First-principles data

Crystal & Space group & Case & Method & Remark & E$_f$ [eV/atom] & lab value \\
\hline
hexagonal FrCdAs & P-6m2, #187 & - & DFT-r2SCAN & - & -0.49 & - \\
Ti4AlGaO2 & P-3m1 & 2 + 2 superlattice & DFT-r2SCAN & - & -1.61 & - \\
trigonal Cs$_2$BiSbS$_4$ & P3m1, #156 & 3/3 superlattice & PET-OMAD-S (machine-learned potential) & - & -0.75 & - \\
CuAgAl2O4 & R-3m & 1 + 1 superlattice & SCAN+rVV10 & doubtful: it includes the strain energy of another functional's geometry & -2.35 & - \\
orthorhombic Ta$_2$RhCu$_5$ & Amm2, #38 & - & DFT-PBEsol & - & 0.02 & - \\
V4Mo2MnFe & Pmm2 & - & SevenNet-0 (machine-learned potential) & - & -0.16 & - \\
trigonal Pt$_2$In$_3$ & P-3m1, #164 & - & LAK & doubtful: it includes the strain energy of another functional's geometry & -0.61 & - \\
Cu2GeSe3 & Cc & - & DFT (LDA) & doubtful: it includes the strain energy of another functional's geometry & -0.10 & formation enthalpy = -173.9 kJ/mol (powder, 298 K, EMF with a solid Cu+ electrolyte) \\
monoclinic BaSrCa$_4$SeTe$_5$ & Cm, #8 & 1/1 superlattice & PET-OMAD-S+D3(BJ) (machine-learned potential) & - & -1.75 & - \\
tetragonal TlKCdO$_2$ & I4mm, #107 & - & SevenNet-l3i5+D3(BJ) (machine-learned potential) & doubtful: it relaxed to a cell whose proportions differ from the given one's by over 8% & -0.85 & - \\
MoCoIr2 & P4/mmm & - & optPBE-vdW & - & -0.18 & - \\
tetragonal Ba$_2$NiPtRu$_2$Ge$_4$ & P-4m2, #115 & 1/1 superlattice & SevenNet-0 (machine-learned potential) & - & -0.60 & - \\
orthorhombic Y$_2$SnGe & Amm2, #38 & 1/1 superlattice & DFT-HSE06 & - & -0.91 & - \\
hexagonal Ba$_2$Sr$_2$Pt$_2$AuZn & P-6m2, #187 & 2/2 superlattice & PET-OMat-S (machine-learned potential) & - & -0.60 & - \\
C15 ZrV2 & Fd-3m & - & DFT (LDA) & - & 0.04 & - \\
UAsSe & P4/nmm & - & SevenNet-0 (machine-learned potential) & - & -1.00 & - \\
tetragonal MgTaPtAu & P4mm, #99 & 3/3 superlattice & MACE-MPA-0 (machine-learned potential) & - & -0.52 & - \\
hexagonal Ru$_3$Ir & P6$_3$/mmc, #194 & - & OFR2 & doubtful: it includes the strain energy of another functional's geometry & -0.05 & - \\
MoO3 & P63 & - & RPA@r²SCAN & - & -1.83 & MoO3 (Pnma): formation enthalpy = -176.5 kcal/mol (291 K) \\
monoclinic YScTi$_4$Co$_2$ & Pm, #6 & 1/1 superlattice & MS-PBEl & doubtful: it includes the strain energy of another functional's geometry & -0.12 & - \\
hexagonal TaTe$_2$ & P-6m2, #187 & - & r²SCAN+D3(BJ) & - & -0.39 & - \\
TiO & P-62m & - & DFT (LDA) & doubtful: it includes the strain energy of another functional's geometry & -3.17 & TiO (NaCl type, Fm-3m): formation enthalpy = -517 kJ/mol, or -2.68 eV/atom \\
orthorhombic Pb$_3$SnSe$_4$ & Pmm2, #25 & - & DFT-PBEsol & - & -0.51 & - \\
orthorhombic ZrTiTa$_2$Co$_2$ & Cmmm, #65 & 1/1 superlattice & DFT-r2SCAN & - & -0.17 & - \\